Simulation summary

KAsF₆ in R3̄m by GGA-PBEsol → volume 14.7 Å³ per atom [lab value: volume = 14.11 Å³/atom (diffraction)]
Ni2SnSb in Pbcm by PET-OMat-S (machine-learned potential) → volume 17.4 Å³ per atom
VAg₂KO₄ in I4̄2m by PET-MAD-S 1.6+D3(BJ) (machine-learned potential) (remark: doubtful: it relaxed to a cell whose proportions differ from the given one's by over 8%) → volume 14.8 Å³ per atom
CdBeSe₂ in I4̄2d by r²SCAN → volume 22.2 Å³ per atom
Pt₂MgSi₂ in C2/m by r²SCAN → volume 16.5 Å³ per atom
Sn₂FeY₆ in P6̄2m by PET-OMat-S (machine-learned potential) → volume 27.5 Å³ per atom
HgSnS₂ in P3̄m1 by r2SCAN+D3(BJ)-ATM → volume 25.8 Å³ per atom
BiMgRb in P4/nmm by PET-OMat-S (machine-learned potential) → volume 37.2 Å³ per atom
Hf2Al5Ga in C222 by BEEF-vdW → volume 17.2 Å³ per atom
PdSnS4 in P-1 by SevenNet-l3i5+D3(BJ) (machine-learned potential) → volume 20.1 Å³ per atom
Cu₈Ti in I4/mmm by PET-OMat-S (machine-learned potential) → volume 12.4 Å³ per atom
Cu3Ti-type SnCu₃ by PET-OMAD-S (machine-learned potential) → volume 13.8 Å³ per atom [lab value: volume = 14.05 Å³/atom (diffraction)]